[PBEsol] hexagonal Ti3SiN2 (P63/mmc), on the lattice of Ti3GeN2: electron-phonon resistivity at 300 K = 47 micro-ohm cm
[r²SCAN] monoclinic In2GaAlAs3P (Cm), +2% biaxial strain in the (001) plane (remark: without LO-TO splitting): highest optical phonon frequency at Γ = 341 cm-1
[r²SCAN] triclinic Cd2SnPbPBi3 (P1), on the lattice of Cd2SnPbPSb3 (remark: doubtful: the cells may differ in a second way, such as a distortion that only some of them made, so their differences needn't come from the stated change): near-Fermi-level density of states (DOS, window half-width ≈ 0.2 eV) = 0.062 states/eV per atom
[RPA@r2SCAN] Ti2ZnIn (P4/mmm): formation energy per atom = -0.2 eV atom⁻¹
[r²SCAN] rhombohedral Be2Mg2Se3Te (R3m), +1% uniaxial strain along [1-100] (remark: without LO-TO splitting): highest optical phonon frequency at Γ = 549 cm-1
[MACE-MPA-0 (machine-learned potential)] monoclinic RuAsTe (P21/c), +5.4% shear strain between [100] and [010] (remark: without LO-TO splitting): highest optical phonon frequency at Γ = 281 cm-1
[optB86b-vdW] tetragonal GaNbO4 (I-4m2), on the lattice of AlNbO4: calculated smallest valence-to-conduction band gap at the same k-point = 2.016 eV
[HSE06] orthorhombic CaSnO3: calculated band gap = 4.2 eV [experiment: band gap = 4.4 eV (powder, diffuse reflectance)]